Crystal & Symmetry & Case & measured & Theory & Remark & Ionization potential [eV] \\
\hline
HfZrO$_{3}$Te & - & V$_{\mathrm{O}}^{0}$ center (site 3 of 3) in a sheet, 24-atom simulation cell & - & WC & doubtful & 4.52 \\
Nb$_{2}$O$_{5}$ & - & V$_{\mathrm{O}}^{0}$ center (site 1 of 5) in a sheet, 28-atom simulation cell & - & DFT (PBEsol) & - & 6.76 \\
InGaPSb(11-20) surface & P3m1 & slab thickness = 6.3 Å & - & DFT (PBE) & - & 4.86 \\
Hg$_{2}$P$_{3}$Cl(001) surface & C2/c & slab thickness = 11.2 Å & - & DFT (PBEsol) & - & 5.15 \\
rock-salt YN & Fm-3m & (001) surface, 4.9 Å film & - & DFT-LDA & - & 3.27 \\
MgZnTe$_{2}$(11-20) surface & P3m1 & slab thickness = 8.8 Å & - & PBE+D3(BJ) & - & 5.59 \\
Ga$_{4}$AlPAs$_{4}$(100) surface & Imm2 & slab thickness = 4.0 Å & - & PBEsol+D3 & - & 5.33 \\
Ga$_{2}$Se$_{3}$(10-11) surface & R-3c & slab thickness = 8.0 Å & - & WC & - & 5.81 \\
Bi$_{5}$SbSeTe$_{8}$ & Cm & two-dimensional (2D) nanosheet, 2-layer & - & PBE+D3(BJ) & - & 4.96 \\
ilmenite MgSnO$_{3}$(0001) surface & - & slab thickness = 19.0 Å & - & HSE06@PBE & - & 7.45 \\
3R-MoS$_{2}$ & - & two-dimensional (2D) nanosheet, 1 monolayer & MoS2 (2H monolayer, P63/mmc): ionisation energy = 6.02 eV (monolayer, UPS) & DFT-LDA & - & 6.03 \\
CuI & P3m1 & two-dimensional (2D) nanosheet, 2-layer & CuI (F-43m): ionisation energy = 5.2 eV & HSE06 hybrid DFT & - & 5.57 \\
AlGa5P6 & Cm & (010) surface, 17.5 Å film & - & DFT (PBE) & - & 5.39 \\
InGa2Sb3 & I-4m2 & (100) surface, 4.4 Å film & - & DFT-LDA & - & 4.90 \\
Cd$_{3}$Se$_{2}$S(010) surface & Cmc2$_{1}$ & slab thickness = 11.0 Å & - & revTPSS & - & 5.80 \\
SiGe(100) surface & Ama2 & 9.8-Å-thick slab passivated with hydrogen & - & WC & - & 4.37 \\
thortveitite-type Cd$_{2}$As$_{2}$O$_{7}$(110) surface & C2/m & slab thickness = 16.4 Å & - & DFT (PBEsol) & - & 7.23 \\
zinc-blende CdSe & F-43m & (110) surface, 8.8 Å film & CdSe (wurtzite, P63mc): ionisation energy = 6.62 eV ((110) face, photothreshold) & DFT (PBEsol) & - & 5.69 \\
LiZnN & - & (110)-cut slab, film thickness ~10 Å & - & DFT (PBE) & - & 3.74 \\
hexagonal diamond (C) & - & (0001) facet, 6.2-Å-thick slab passivated with hydrogen & - & DFT (PBEsol) & - & 3.51 \\
AgGaSbCl(11-20) surface & R3m & slab thickness = 4.4 Å & - & PBE+rVV10L & - & 5.50 \\
CuPt-ordered InAlP$_{2}$(11-20) surface & R3m & slab thickness = 4.1 Å & - & optB88-vdW & - & 5.93 \\
Mg$_{2}$ZnO$_{3}$(010) surface & C2/m & slab thickness = 4.5 Å & - & HSE06@PBE & - & 6.30 \\
ilmenite LiNbO$_{3}$(0001) surface & - & slab thickness = 9.5 Å & - & HSE06@PBE & - & 7.94 \\